Calculated properties

Q: What does rev-vdW-DF2 give for B8N7P (Fmm2)?
A: The mean atomic volume is 10 A^3/atom.

Task: estimate the PBE+D3(BJ) result for In4PAsSb2 (Cm) (remark: doubtful: it includes the strain energy of another functional's geometry).
Answer: ΔEf -0.1 eV atom⁻¹

Q: What does Stillinger-Weber (force field) give for Hg2Cd5SeTe6 (Imm2)?
A: The mean atomic volume is 33 A^3/atom.

Q: What does PET-MAD-S 1.6 (machine-learned potential) give for ordered Ta0.25Nb0.75C (Pmm2) (+3.6% biaxial strain in the (100) plane, other dimensions held)?
A: The E_strain is 57.50 meV per atom and the average in-plane stress (tensile positive) is 21.01 GPa.

Q: What does MACE-MPA-0 (machine-learned potential) give for ZnBe3O4 (I-42m)?
A: The mean atomic volume is 8 A^3/atom.

Q: What does AM05 give for NiCoCaP2 (I-4m2)?
A: The density of states within about 0.2 eV of the Fermi energy is 0.752 states/eV per atom, the DOS spin polarization near EF is -22.24 % and the maximum atom-resolved spin moment is 0.389 Bohr magnetons.

Task: estimate the PBEsol result for RuGe (P63/mmc).
Answer: computed E_gap 0.0 eV
As measured, RuGe (B20 cubic, P213) has a band gap of 0.15 eV (ceramic, electrical resistivity).

Task: estimate the GW (G₀W₀@PBE) result for PbGeSSe (Pmc2_1) (-1.5% biaxial strain in the (010) plane, other dimensions held).
Answer: computed E_gap 0.8 eV

Q: What does LDA give for NiCoSi (Amm2) (on the lattice of PtNiSi)?
A: The magnetization M is 0.3 μB/atom.

Q: What does r2SCAN give for SnAgY (P-62m)?
A: The ΔEf is -0.7 eV atom⁻¹.

Task: estimate the r2SCAN result for Mn4PbCr3O12 (Im-3).
Answer: maximum atom-resolved spin moment 3.620 Bohr magnetons

Task: estimate the r²SCAN+rVV10 result for cobalt chloride (CoCl2) (P-3m1).
Answer: mean atomic volume 20 A^3/atom
As measured, CoCl2 (R-3m) has a volume of 21.09 Å³/atom (diffraction).

Task: estimate the HSE06 result for AlIn2P2As (P3m1).
Answer: computed direct band gap 1.365 eV

Q: What does PBEsol give for RuIrGe (P4/nmm)?
A: The length of lattice vector a is 3.813 Å, the unit cell dimension c is 6.065 Å, the crystallographic density Dx is 13.78 g/cc and the mean nearest-neighbor separation is 2.467 Å.

Q: What does PBE give for an atomically thin sheet of ordered ReSe1.5Te0.5 (remark: doubtful)?
A: The E_vac − EF is 4.0 eV.

Q: What does SevenNet-l3i5 (machine-learned potential) give for AgNi2Co3 (P-3m1)?
A: The incompressibility is 181 GPa.

Task: estimate the PET-OMat-S (machine-learned potential) result for ZnSiN2 (P3m1).
Answer: G_VRH 88.69 GPa, VRH Young's modulus 224.9 GPa, elastic stiffness c11 288.7 GPa, elastic stiffness c12 109.5 GPa, elastic stiffness c13 77.21 GPa and elastic stiffness c33 349.9 GPa

Q: What does WC give for Rb2Cs2NBr (Pm) (on the lattice of Cs2Rb2NCl) (remark: doubtful)?
A: The density of states within about 0.4 eV of the Fermi energy is 0.234 states/eV per atom.

Task: estimate the PET-MAD-S 1.6 (machine-learned potential) result for TiWCN (R3m).
Answer: G_VRH 137.3 GPa, VRH Young's modulus 350.6 GPa, elastic stiffness c11 421.4 GPa, elastic stiffness c12 155.9 GPa, elastic stiffness c13 193.8 GPa and elastic stiffness c33 435.8 GPa

Task: estimate the LDA result for CuAu-ordered Ga2AsSb (P-4m2) (remark: doubtful).
Answer: G_VRH 35.84 GPa, VRH Young's modulus 90.35 GPa, elastic stiffness c11 114.9 GPa, elastic stiffness c12 29.31 GPa, elastic stiffness c13 44.65 GPa and elastic stiffness c33 99.16 GPa

Q: What does HSE06 give for C40 chromium disilicide (-0.75% biaxial strain in the (0001) plane)?
A: The computed direct band gap is 1.632 eV.
Experimentally, unstrained CrSi2 (P6222) has a smallest direct gap of 0.67 eV (optical absorption).

Q: What does HSE06 give for selenium tetrachloride (SeCl4) (P2_12_12_1)?
A: The computed E_gap is 3.2 eV.

Task: estimate the LDA result for Cu2Li (P6/mmm).
Answer: density of states within about 0.2 eV of the Fermi energy 0.280 states/eV per atom and average electron speed at the Fermi level 9.836 10⁵ m/s

Task: estimate the r2SCAN result for Hf3ZrC3N (Pmmm).
Answer: ΔEf -1.4 eV atom⁻¹

Task: estimate the r2SCAN result for Ta4Co7Ge6 (Im-3m).
Answer: density of states within about 0.4 eV of the Fermi energy 0.447 states/eV per atom, DOS spin polarization near EF -15.58 % and maximum atom-resolved spin moment 1.330 Bohr magnetons

Task: estimate the EAM (force field) result for NiPdCoFe (Pmmm) (-3% uniaxial strain along [100]).
Answer: mean atomic volume 12 A^3/atom

Task: estimate the PBEsol result for SnAuCdLi (F-43m).
Answer: elastic stiffness c44 30.55 GPa and Hill-averaged Poisson ratio 0.429

Q: What does PBE give for iron(III) niobate (FeNbO4) (I-4m2) (remark: not the ground state; doubtful)?
A: The density of states within about 0.2 eV of the Fermi energy is 0.266 states/eV per atom and the DOS spin polarization near EF is -30.41 %.

Q: What does CHGNet 0.3.0 (machine-learned potential) give for Ni2GeO4F2 (Pnma)?
A: The incompressibility is 51 GPa.

Task: estimate the PBEsol result for CuSi3 (P-6m2).
Answer: mean atomic volume 13 A^3/atom

Task: estimate the PET-OMAD-S+D3(BJ) (machine-learned potential) result for Ga2ScYN4 (R-3m).
Answer: elastic stiffness c44 71.69 GPa, Hill-averaged Poisson ratio 0.331, longitudinal sound velocity vl (polycrystalline) 6.986 km/s, S-wave velocity of the polycrystalline material 3.511 km/s and Debye temperature from elastic constants 531.0 K

Task: estimate the PBEsol result for ceria (CeO2) (I4_1/amd).
Answer: mean atomic volume 18 A^3/atom
Experimentally, CeO2 (Fm-3m) has a volume of 13.20 Å³/atom (diffraction).